Simulation summary

[DFT (LDA)] C49 zirconium disilicide, (001) slab, 7.4 Å film: theoretical bandgap energy = 0.00 eV [lab value: bulk ZrSi2 (Cmcm): band gap = 0 eV (metallic, no gap)]
[HSE06@PBE] KMgSb (space group P4/nmm), (100) slab, 9.7 Å film: theoretical bandgap energy = 1.51 eV
[DFT (LDA)] BiSbSeTe2 (space group R3m), sheet, 1 layer: theoretical bandgap energy = 0.77 eV
[DFT-PBE] MgPtO2 (space group R-3m), (11-20) slab, 5.9 Å film: theoretical bandgap energy = 0.00 eV
[HSE06@PBE] WMoSe4 (space group C2/m), sheet, 1 layer: theoretical bandgap energy = 2.07 eV [lab value: Mo0.5W0.5Se2 (monolayer, P63/mmc): optical gap = 1.57 eV (monolayer, 300 K, photoluminescence)]
[HSEsol] AgBiO3 (silver bismuthate) (space group R-3): theoretical bandgap energy = 0.00 eV [lab value: optical gap = 0.8 eV (diffuse reflectance)]
[HSE06@PBE] 4H-tin disulfide, sheet, 3 layers: theoretical bandgap energy = 2.12 eV [lab value: bulk SnS2 (4-layer polytype, P63mc): band gap = 2.22 eV (optical absorption)]
[DFT-PBEsol] YNbO4 (yttrium niobate) (space group P2/c), (001) slab, 7.9 Å film: theoretical bandgap energy = 3.56 eV [lab value: bulk YNbO4 (C2/c): band gap = 4.1 eV]
[DFT-r2SCAN] Hf2TiSiO8 (space group I-4m2): theoretical bandgap energy = 4.20 eV
[DFT-PBE] zinc-blende scandium nitride (space group F-43m), (110) slab, 5.1 Å film: theoretical bandgap energy = 1.09 eV [lab value: bulk ScN (rock salt, Fm-3m): band gap = 1.2 eV (ARPES)]
[DFT-PBE] Ag2PdSn (space group Pmmn), (100) slab, 7.0 Å film: theoretical bandgap energy = 0.00 eV
[WC] Cd2SiGeAs4 (space group I-4) (remark: doubtful: the gap is so narrow that the bands may be crossed or inverted): theoretical bandgap energy = 0.05 eV
[DFT-HSE06] SnGeSb2Te5 (space group Cm), (010) slab, 6.2 Å film: theoretical bandgap energy = 1.15 eV
[DFT (LDA)] Sn4S5Se3 (space group Pm), sheet, 2 layers: theoretical bandgap energy = 0.71 eV [lab value: bulk SnS1.25Se0.75 (alloy, P-3m1): optical gap = 1.71 eV (300 K, piezoreflectance)]
[DFT (LDA)] wurtzite MgS (space group P63mc), (10-10) surface, 13.9 Å film: theoretical bandgap energy = 3.15 eV
[HSE06+D3(BJ)-ATM] ordered Sc0.75In0.25N (space group P4/mmm), (110) slab, 9.1 Å film: theoretical bandgap energy = 2.01 eV